Computed values

HfZr₂NbN₄ (space group R3m), under uniaxial strain of -0.75% in the [0001] direction
functional: r²SCAN
DOS within ~0.2 eV of EF: 0.344 states/eV per atom
E(ε) − E(0): 0.674 meV/atom
tension-positive uniaxial stress: -2.350 GPa

Ta₄NbHfC₄ (space group C2/m)
functional: MS2
DOS within ~0.2 eV of EF: 0.308 states/eV per atom

Cr3Si (space group Pm-3n)
functional: LAK
DOS within ~0.2 eV of EF: 0.660 states/eV per atom

Ti2WRu3 (space group Cmmm), -0.5% uniaxial strain along [100]
functional: PBE
DOS within ~0.2 eV of EF: 1.015 states/eV per atom
E(ε) − E(0): 0.323 meV/atom
tension-positive uniaxial stress: -1.079 GPa

rock-salt hafnium nitride
functional: AM05
DOS within ~0.2 eV of EF: 0.297 states/eV per atom
Fermi velocity averaged over the Fermi surface: 11.09 10⁵ m/s
isotropic shear modulus μ (Hill approximation): 174.5 GPa
VRH Young's modulus: 437.0 GPa
elastic constant C11: 660.2 GPa
elastic constant C12: 110.1 GPa
experiment: shear modulus = 141 GPa (isotropic average), Young's modulus = 530 GPa (fcc), C11 = 679 GPa (rock salt), C12 = 119 GPa (295 K, neutron scattering)

Li₂Zn₄PtNi (space group R-3m)
functional: PBE
DOS within ~0.2 eV of EF: 0.344 states/eV per atom

La₂Au₂GeIn (space group P3m1), under uniaxial strain of +1% in the [1-100] direction
functional: PBEsol
DOS within ~0.2 eV of EF: 0.716 states/eV per atom
E(ε) − E(0): 0.478 meV/atom
tension-positive uniaxial stress: 0.563 GPa

Ta₃Ge₂Si₄ (space group Fmm2)
functional: WC
DOS within ~0.2 eV of EF: 0.271 states/eV per atom

VPBr, ultrathin sheet, +2% equibiaxial in-plane strain
functional: r²SCAN
DOS within ~0.2 eV of EF: 0.550 states/eV per atom
maximum spin magnetic moment on a single atom: 0.426 μB

ThZn₂ (space group P6/mmm)
functional: WC
DOS within ~0.2 eV of EF: 1.106 states/eV per atom

ZrVN₂ (space group P-3m1)
functional: RPBE
DOS within ~0.2 eV of EF: 0.468 states/eV per atom
Fermi velocity averaged over the Fermi surface: 3.121 10⁵ m/s
electron spin polarization in an energy window around EF: 41.58 %
maximum spin magnetic moment on a single atom: 1.207 μB

Pt₃PdGeSi₃ (space group Pm), under 5 GPa pressure
functional: PBEsol
DOS within ~0.2 eV of EF: 0.242 states/eV per atom

HfCoGe₂Si₂ (space group C2), under 5 GPa pressure
functional: LDA
DOS within ~0.2 eV of EF: 0.564 states/eV per atom

Pt2Si (space group I4/mmm), +1% uniaxial strain along [001]
functional: PBE
DOS within ~0.2 eV of EF: 0.249 states/eV per atom
Fermi velocity averaged over the Fermi surface: 10.70 10⁵ m/s
E(ε) − E(0): 0.830 meV/atom
tension-positive uniaxial stress: 1.711 GPa

Zr4AlSn (space group P-6m2)
functional: PBE
DOS within ~0.2 eV of EF: 0.808 states/eV per atom

PtNiSi (space group F-43m)
functional: PBEsol
DOS within ~0.2 eV of EF: 0.598 states/eV per atom
Fermi velocity averaged over the Fermi surface: 6.752 10⁵ m/s

LaMg (space group Pm-3m), lattice fixed to that of LaZn
functional: revPBE
DOS within ~0.2 eV of EF: 0.892 states/eV per atom
Fermi velocity averaged over the Fermi surface: 4.472 10⁵ m/s

EuSnN2 (space group P3m1)
functional: r²SCAN
remark: doubtful: the average over energy may be far from the value at the Fermi level itself, and can even change the other way
DOS within ~0.2 eV of EF: 0.645 states/eV per atom

ordered InP₀.₅Sb₀.₅ (space group P3m1), (11-20) biaxial strain, ε = +1%
functional: PBEsol
remark: doubtful: the k-mesh, or the interpolation on it, may be too coarse
DOS within ~0.2 eV of EF: 0.062 states/eV per atom

SnZnTe₂ (space group R-3m), under 4 GPa pressure
functional: PBEsol
DOS within ~0.2 eV of EF: 0.322 states/eV per atom
Fermi velocity averaged over the Fermi surface: 8.849 10⁵ m/s

Ta₂RuN₃ (space group P-6)
functional: revPBE
DOS within ~0.2 eV of EF: 0.704 states/eV per atom

CoCu2 (space group I4/mmm), +2% biaxial strain in the (110) plane, other dimensions held
functional: r²SCAN
DOS within ~0.2 eV of EF: 0.629 states/eV per atom
Fermi velocity averaged over the Fermi surface: 4.581 10⁵ m/s
electron spin polarization in an energy window around EF: -56.26 %
maximum spin magnetic moment on a single atom: 1.891 μB

B2 MgAu
functional: PBEsol
DOS within ~0.2 eV of EF: 0.282 states/eV per atom
Fermi velocity averaged over the Fermi surface: 13.43 10⁵ m/s
isotropic shear modulus μ (Hill approximation): 32.77 GPa
VRH Young's modulus: 88.01 GPa
elastic constant C11: 111.5 GPa
elastic constant C12: 84.26 GPa

Ge₂Ga₂Te₅ (space group P-3m1), (0001) biaxial strain, ε = +2.4%
functional: WC
remark: doubtful
DOS within ~0.2 eV of EF: 0.388 states/eV per atom